compound, symmetry, system, functional, result, experimental value
YAuCl6, "C2, no. 5", -, r²SCAN+rVV10, crystallographic density Dx 3.66 g/cc; E_compound − E_competing phases 74 meV per atom; energy of cohesion 3.51 eV atom⁻¹, -
cyanogen chloride, "Pmmn, no. 59", -, HSE06+D3, atomic volume 20.5 A^3/atom, volume 21.63 Å³/atom (diffraction)
Li3Co2GaO6, P-3m1, -, r²SCAN+U, G-modulus 100 GPa; Young's modulus 248 GPa, -
NbPtSi, "Pnma, no. 62", -, DFT (r2SCAN), G-modulus 90.1 GPa; Young's modulus 239 GPa, -
Ta5Al3B, "P63/mcm, no. 193", -, DFT (r2SCAN), heat of formation -0.45 eV atom⁻¹, -
Ba2PbFeO6, "I4mm, no. 107", -, DFT (r2SCAN), net magnetization 0.00 μ_B/atom, -
FeScTiS4, "Imma, no. 74", -, DFT (r2SCAN), atomic volume 19.6 A^3/atom, -
Cs3TlBr6, "R-3c, no. 167", -, r²SCAN+rVV10, net magnetization 0.00 μ_B/atom, -
Sr2ZnWO6, P21/c, "gap: HSE06, wavelength: 589, thickness: 500", "r²SCAN with independent particles and HSE06's gap, at 589 nm", n at 589 nm (for ħω < direct Eg) 2.14; birefringence Δn at 589 nm for a photon energy below the direct gap 0.008, -
LaRu2Al2B, P4/mmm, -, DFT (r2SCAN), crystallographic density Dx 6.68 g/cc; E_compound − E_competing phases -29 meV per atom; energy of cohesion 5.67 eV atom⁻¹; density of states at the Fermi level 0.32 per eV per atom, -
TlBCl4, "I41/amd, no. 141", -, DFT (r2SCAN), atomic volume 29.4 A^3/atom, -
Ti4Si2O11, "P-1, no. 2", -, DFT (r2SCAN), largest atom-resolved magnetic moment 0.62 μB; μ0M 0.13 T; absolute value of the spin polarization at EF 83 %; ferromagnetic stabilization energy relative to the lowest competing magnetic order 31 meV per magnetic atom, -
Ra2FeRuO6, R-3m, -, r²SCAN+U, heat of formation -2.17 eV atom⁻¹, -
Zn2Ni3Co2Se7, "C2, no. 5", -, DFT (r2SCAN), atomic volume 21.0 A^3/atom, -
Lu5IrSb3, P63/mcm, -, DFT (r2SCAN), heat of formation -0.94 eV atom⁻¹, -
Rb2AlHF4, "P4/mmm, no. 123", -, hybrid DFT (HSE06), theoretical band gap 6.57 eV, -